{"formula": "β-calcium nitride", "case": "(01-12) slab", "xc": "DFT-r2SCAN", "surface energy [J/m2]": 0.9}
{"formula": "CsRb4Li4Mg6H7F14", "sg": "Cmmm", "xc": "r2SCAN+rVV10", "shear modulus [GPa]": 45, "Young's modulus [GPa]": 107}
{"formula": "FeCoAs2", "sg": "Pmn21", "xc": "DFT-r2SCAN", "shear modulus [GPa]": 91, "Young's modulus [GPa]": 220}
{"formula": "CuSbS2 (copper antimony disulfide)", "sg": "C2/c", "xc": "r2SCAN+rVV10", "shear modulus [GPa]": 20, "Young's modulus [GPa]": 51}
{"formula": "Fe4W2O9", "sg": "Cc", "xc": "r2SCAN+U", "volume [Å³/atom]": 11}
{"formula": "Fe3Pd", "sg": "Fm-3m", "case": "(331) surface", "xc": "DFT-r2SCAN", "work function [eV]": 4.3}
{"formula": "CsW(O2)F5", "sg": "Cm", "xc": "r2SCAN+rVV10", "net magnetic moment [μB/atom]": 0.0}
{"formula": "Fe3O5", "sg": "Ima2", "xc": "DFT-r2SCAN", "density [g/cm³]": 4.19, "energy above competing phases [meV/atom]": 136, "cohesive energy [eV/atom]": 4.98, "states at Fermi level [per eV per atom]": 0.15}
{"formula": "Sr2TmTaO6", "sg": "P2_1/c", "xc": "DFT-r2SCAN", "bulk modulus [GPa]": 156}
{"formula": "K2ZnAlAs2Cl", "sg": "I-4m2", "xc": "r2SCANh", "formation energy [eV/atom]": -1.1}
{"formula": "K2Pb3ThF12", "sg": "P-6", "case": "(10-12) slab", "xc": "DFT-r2SCAN", "surface energy [J/m2]": 0.5}
{"formula": "IrP2", "sg": "Fdd2", "xc": "DFT-HSE06", "calculated least direct gap [eV]": 1.67}
{"formula": "CsK2P", "sg": "Fm-3m", "xc": "r2SCAN+rVV10", "volume [Å³/atom]": 32}
{"formula": "Rb3Ag2GaS4", "sg": "P21/c", "xc": "DFT-HSE06", "calculated band gap [eV]": 3.1}
{"formula": "ScGa3O6", "sg": "R3", "case": "carriers: electrons", "xc": "full matrix elements in PBEsol, on HSE06's bands", "electron mobility from full matrix elements [cm²/(V s)]": 270}
{"formula": "Sc2NbN3", "sg": "P-3m1", "xc": "DFT-r2SCAN", "density [g/cm³]": 5.64, "energy above competing phases [meV/atom]": 80, "cohesive energy [eV/atom]": 6.70, "states at Fermi level [per eV per atom]": 0.21}
{"formula": "Sn2Se3 (tin sesquiselenide)", "sg": "R-3m", "xc": "vdW-DF-cx", "density [g/cm³]": 6.20, "energy above competing phases [meV/atom]": 3, "states at Fermi level [per eV per atom]": 0.38}
{"formula": "ScGaO3", "sg": "P6_3/mmc", "xc": "DFT-HSE06", "net magnetic moment [μB/atom]": 0.0}
{"formula": "Na3As (sodium arsenide)", "sg": "Fm-3m", "observed": "Na3As (P63/mmc): volume = 25.17 Å³/atom (diffraction)", "xc": "r2SCANh", "volume [Å³/atom]": 22}
{"formula": "alpha-GeTe", "sg": "R3m", "case": "temperature: 300, bands: hse06, carriers: holes, doping: 19", "xc": "strained cells' levels (r2SCAN, without spin-orbit coupling)", "holes' deformation potential [eV]": 3.7}
{"formula": "Ag3AuIn2Ga2Te8", "sg": "P-4", "case": "temperature: 900, bands: hse06, carriers: holes, doping: 19", "xc": "perturbation theory (r2SCAN)", "electronic permittivity, as AMSET was given it": 11.1}
{"formula": "Mg2Zr3H10", "sg": "R-3m", "xc": "DFT-PBEsol", "formation energy [eV/atom]": -0.5}
{"formula": "Ti2Ni", "sg": "Fd-3m", "case": "(331) slab", "xc": "DFT-r2SCAN", "surface energy [J/m2]": 2.2}
{"formula": "Cs2SnBr2F2", "sg": "Pnma", "case": "(201) slab", "xc": "r2SCAN+rVV10", "surface energy [J/m2]": 0.2}
{"formula": "FeNi8", "sg": "I4/mmm", "xc": "DFT-r2SCAN", "volume [Å³/atom]": 11}
{"formula": "ScHfAu4", "sg": "C2/m", "case": "spin-orbit: if heavy", "xc": "the bands' velocities (r2SCAN, with PBEsol's spin-orbit correction)", "plasma energy in r2SCAN, with any correction for spin-orbit coupling [eV]": 3.06}
{"formula": "TiVSi4", "sg": "F222", "xc": "r2SCAN, for the best-conducting or the mean polarisation", "remark": "above a zero of ε1 at 0.76 eV that is too damped to count", "energy of the lowest plasmon for the best-conducting or the mean polarisation [eV]": 20.28}
{"formula": "Li8AlN", "sg": "P3m1", "xc": "DFT-r2SCAN", "calculated band gap [eV]": 0.0}
{"formula": "CdZnInOF5", "sg": "Cmmm", "xc": "r2SCAN+rVV10", "density [g/cm³]": 5.62, "energy above competing phases [meV/atom]": 67, "cohesive energy [eV/atom]": 3.87}
{"formula": "SrTh2GeNb2O12", "sg": "C2/c", "xc": "DFT-r2SCAN", "volume [Å³/atom]": 13}
{"formula": "rhombohedral gallium fluoride", "observed": "band gap = 9.6 eV (rhombohedral)", "xc": "DFT-HSE06", "calculated band gap [eV]": 7.8}
{"formula": "MgPtO3", "sg": "R-3", "case": "(0001) surface", "xc": "DFT-r2SCAN", "ionization energy [eV]": 5.8}